First-principles data

Calculations on CsRbWO4 (I-4) (on the lattice of CsRbOsO4) with HSE06 yield a calculated band-gap energy of 5.89 eV.
With LDA, we obtain for cubic Co5Zr (F-43m, #216) (under uniaxial strain of -2.4% in the [111] direction) a cell volume per atom of 11.6 A^3/atom.
Calculations on VNi2Ga (P4/mmm) with MACE-MPA-0 (machine-learned potential) (remark: without LO-TO splitting) yield a top zone-centre optical mode of 225 1/cm.
Calculations on monoclinic AuCuSnTe3 (P2_1/m, #11) with GGA-PBEsol yield a cell volume per atom of 25.2 A^3/atom.
With GGA-PBEsol, we obtain for rhombohedral Al3AsIn2P4 (R3m, #160) ((0001)-plane biaxial strain: +1.6%) a cell volume per atom of 23.3 A^3/atom.
With r²SCAN, we obtain for cubic lanthanum orthoferrite (Pm-3m, #221) a mean density of states in a window of roughly ±0.2 eV centred on EF of 0.308 states/eV per atom, a spin polarization around the Fermi energy of -38.22 % and a maximum local spin moment of 3.612 μB. Measurements on LaFeO3 (orthorhombic perovskite, Pnma) find an ordered moment of 4.6 μB (for Fe).
With OFR2, we obtain for MnAl6Si2 (P-62m) an enthalpy of formation of -0.02 eV/atom.
Calculations on trigonal AlMn8Ti3 (P3m1, #156) with r²SCAN yield a mean density of states in a window of roughly ±0.4 eV centred on EF of 1.066 states/eV per atom.
With HSE06, we obtain for rhombohedral ordered Hg0.25Cd0.75S (R3m, #160) (remark: doubtful: it includes the strain energy of another functional's geometry) an enthalpy of formation of -0.61 eV/atom.
Calculations on CuInSn (P42/mmc) with PET-OMAD-S (machine-learned potential) yield a cell volume per atom of 21.0 A^3/atom.
With LDA, we obtain for cubic scandium mononitride a cell volume per atom of 10.9 A^3/atom. Experimentally, it has a volume of 11.46 Å³/atom (diffraction).
Calculations on orthorhombic CdInPt10 (Cmmm, #65) with r2SCAN-L yield a calculated band-gap energy of 0.00 eV.
With PBEsol+DMFT, we obtain for tetragonal GaMn2Ti (P4/mmm, #123) a long-time d-shell moment in the paramagnet (maximum over sites) of 1.364 μB, a largest equal-time local magnetic moment of any d shell of 2.320 μB and a quasiparticle mass enhancement of 2.878.
With BEEF-vdW, we obtain for monoclinic Ni2Te6V (C2/m, #12) a magnetization M of 0.21 Bohr magnetons per atom.
Calculations on hexagonal ordered Mg0.5Zn0.5Se (P-6m2, #187) (under uniaxial strain of +2% in the [0001] direction) with GGA-PBEsol (remark: without LO-TO splitting) yield a top zone-centre optical mode of 328 1/cm.
With DSH, we obtain for monoclinic ordered BCl0.5Br2.5 (Pm, #6) (4 GPa) a calculated band-gap energy of 5.75 eV.
With HSE06, we obtain for monoclinic HfN3Ti2 (P2_1/m, #11) an enthalpy of formation of -1.79 eV/atom.
Calculations on rock-salt VN (Fm-3m) (at 4 GPa) with GGA-PBEsol yield a cell volume per atom of 8.4 A^3/atom. Experiment gives VN (Fm-3m) at ambient pressure a volume of 8.82 Å³/atom (293 K, diffraction).
Calculations on tetragonal Ru3Si2Zn (P4/mmm, #123) (12 GPa) with GGA-PBEsol yield a mean density of states in a window of roughly ±0.2 eV centred on EF of 0.602 states/eV per atom.
Calculations on FePdS2 (P-6m2) (at 16 GPa) with PBEsol+DMFT yield a long-time d-shell moment in the paramagnet (maximum over sites) of 0.426 μB, a largest equal-time local magnetic moment of any d shell of 1.686 μB and a quasiparticle mass enhancement of 1.419.
Calculations on rhombohedral Al5As4In2P3 (R3m, #160) (2 GPa) with MACE-MPA-0+D3(BJ) (machine-learned potential) yield a cell volume per atom of 22.6 A^3/atom.
Calculations on cubic Ni3Sn (Fm-3m, #225) (8 GPa) with GGA-PBEsol yield a mean density of states in a window of roughly ±0.2 eV centred on EF of 0.652 states/eV per atom and a mean Fermi speed of 4.933 10⁵ m/s.
With r²SCAN, we obtain for Ti2Co3Ni2Al3 (P4mm) a magnetization M of 0.31 Bohr magnetons per atom.
Calculations on hexagonal lanthanum trifluoride (P6_3/mmc, #194) ([0001] axis strained by +2%, remaining dimensions unchanged) with PBEsol+D3 yield a calculated band-gap energy of 6.03 eV. In the lab, unstrained LaF3 (P-3c1) shows a band gap of 9.7 eV.
Calculations on monoclinic Al4Ga2InSb10Sc3 (C2, #5) with r²SCAN yield an effective mass of electrons of 0.39 m0.
With MACE-MPA-0 (machine-learned potential), we obtain for tetragonal Ni4Ta (I4/m, #87) a bulk modulus B0 of 199 GPa.
With MACE-MPA-0 (machine-learned potential), we obtain for tetragonal Ca2Co7LuP3 (I-4m2, #119) (remark: without LO-TO splitting) a top zone-centre optical mode of 386 1/cm.
With MACE-MPA-0 (machine-learned potential), we obtain for NbMnRuGa (F-43m) an enthalpy of formation of -0.32 eV/atom.
Calculations on orthorhombic Ag2Bi3In (Amm2, #38) (biaxially strained by +1.5% in the (001) plane, cell otherwise fixed) with GGA-PBEsol yield a mean density of states in a window of roughly ±0.2 eV centred on EF of 0.429 states/eV per atom, a strain energy of 4.433 meV/atom and a mean in-plane stress σ∥ (positive = tensile) of 1.826 GPa.
With HSE06, we obtain for PbGeSeO6 (P312) (+1.5% uniaxial strain along [0001]) a calculated min. direct gap of 3.897 eV, a strain energy of 1.017 meV/atom and an axial stress under uniaxial loading (tensile positive) of 2.006 GPa.
Calculations on triclinic CH8N4O4S (P-1, #2) (1.5 GPa) with HSE06+D3(BJ) (remark: doubtful) yield an effective mass of electrons of 4.32 m0.
With GGA-PBEsol, we obtain for Fe5Pt3 (P4/mmm) a lattice parameter a of 5.311 Å, a lattice constant c of 3.665 Å, a calculated density of 13.89 g/cm^3 and an avg. NN distance rNN of 2.603 Å.